| Formula | Space group | System | lab value | Theory | Remark | Result |
|---|---|---|---|---|---|---|
| Cs2SrMnBr6 | P-3m1 | - | - | r2SCAN+rVV10 | - | calculated max. energy gap near E_F 2.966 eV; calculated electronic gap between occupied and empty levels 2.966 eV |
| K2PtI6 | P4/mnc | Te substituting for I (5-fold site), 1 in 24 | undoped K2PtI6 (P4/mnc): optical gap = 1.36 eV (powder) | LDA | - | calculated max. energy gap near E_F 0.292 eV; calculated electronic gap between occupied and empty levels 0.000 eV |
| K2SnTeO6 | R3 | neutral O vacancy (site 2 of 2), 30-atom cell | - | r2SCANh | - | calculated max. energy gap near E_F 3.171 eV; calculated electronic gap between occupied and empty levels 3.171 eV |
| rutile SnO2 | - | sodium substituting for tin (NaSn), Na doping level: 25% | undoped SnO2 (rutile, P42/mnm): band gap = 3.54 eV (298 K, direct) | HSE06 | doubtful | calculated max. energy gap near E_F 1.125 eV |
| La3Au3Sb4 | I-43d | zinc substituting for gold (ZnAu), substitution level 1/12 | undoped La3Au3Sb4 (I-43d): band gap = 0.15 eV (polycrystal, optical reflectivity) | HSE06 | - | calculated max. energy gap near E_F 0.708 eV; calculated electronic gap between occupied and empty levels 0.000 eV |
| Ca2HgI4 | R-3m | - | - | DSH | - | calculated max. energy gap near E_F 4.838 eV; calculated electronic gap between occupied and empty levels 4.838 eV |
| Zn3Ta2O8 | C2/c | cobalt substituting for tantalum (CoTa), substitution level 1/4 | undoped Zn3Ta2O8 (C2/c): band gap = 4.5 eV (powder, UV-Vis diffuse reflectance) | HSE06 | doubtful | calculated max. energy gap near E_F 2.098 eV |
| Ga2S2Te | I41md | - | - | M11-L | - | calculated max. energy gap near E_F 2.449 eV; calculated electronic gap between occupied and empty levels 2.449 eV |
| Cs4AuBr3 | Cmmm | selenium substituting for bromine (SeBr) (site 1 of 2), substitution level 1/12 | - | LC-ωPBE | doubtful: the run may have ended in a false, metastable or unconverged electronic or spin state | calculated max. energy gap near E_F 4.476 eV; calculated electronic gap between occupied and empty levels 0.000 eV; maximum spin magnetic moment on a single atom 0.895 μ_B |
| WCl3Br | C2/m | iodine substituting for chlorine (ICl) (2-fold site), I doping level: 2.78% | - | HSE06+D3(BJ) | - | calculated max. energy gap near E_F 0.990 eV; calculated electronic gap between occupied and empty levels 0.990 eV |
| Mg2GeO4 | Pbam | neutral Mg vacancy, 28-atom cell | Mg2GeO4 (spinel, Fd-3m): optical gap = 5.1 eV (film, spectroscopic ellipsometry) | HSE06 | - | calculated max. energy gap near E_F 2.859 eV; calculated electronic gap between occupied and empty levels 1.641 eV; total spin magnetic moment of the cell 2 μ_B; maximum spin magnetic moment on a single atom 0.618 μ_B |
| BaHfAs2O8 | C2/m | - | - | r2SCAN | - | calculated max. energy gap near E_F 4.783 eV; calculated electronic gap between occupied and empty levels 4.783 eV |
| hexagonal YGaO3 | P63cm | tin substituting for gallium (SnGa), substitution level 1/6 | - | rVV10 | - | calculated max. energy gap near E_F 2.242 eV; calculated electronic gap between occupied and empty levels 0.000 eV |
| ordered In0.125Ga0.375Al0.5P | P1 | lead substituting for gallium (PbGa) (site 2 of 3), substitution level 1/6 | - | LDA | - | calculated max. energy gap near E_F 0.659 eV; calculated electronic gap between occupied and empty levels 0.000 eV |
| CaMo6Te6 | P-6 | neutral calcium on the molybdenum site (CaMo) (site 1 of 2), 26-atom host supercell | - | PBE0 | - | calculated max. energy gap near E_F 1.546 eV; calculated electronic gap between occupied and empty levels 1.546 eV |
| Pb2SnS2Te | P-3m1 | neutral tin on the lead site (SnPb), 24-atom host supercell | - | LAK | - | calculated max. energy gap near E_F 0.872 eV; calculated electronic gap between occupied and empty levels 0.872 eV |